[r2SCANh] monoclinic CuP2 (P2_1/c), with r2SCAN cell and atomic positions: theoretical band gap = 1.52 eV; vs expt.: band gap 1.51 eV (optical absorption edge at room temperature)
[rVV10] monoclinic NaSbS2: theoretical band gap = 0.66 eV; vs expt.: band gap 1.73 eV (monoclinic, powder, 300 K, UV-Vis diffuse reflectance)
[PBE+D3] klockmannite CuSe (P63/mmc): theoretical band gap = 0.00 eV
[HISS] wurtz-stannite Cu2MgSiS4, with r2SCAN cell and atomic positions: theoretical band gap = 3.68 eV; vs expt.: band gap 3.2 eV (orthorhombic)
[r2SCANh] 6H-Ba3ZnSb2O9: theoretical band gap = 4.09 eV
[r2SCANh] CsInTe2 (C2/c): theoretical band gap = 2.41 eV; vs expt.: CsInTe2 (I4/mcm): band gap 2.16 eV
[HISS] Cs5P5Se12 (P-4), on the r2SCAN+rVV10 structure: theoretical band gap = 2.51 eV; vs expt.: optical gap 2.17 eV (approximate absorption edge)
[r²SCAN] monoclinic K3Nb2AsSe11 (Cc): theoretical band gap = 1.45 eV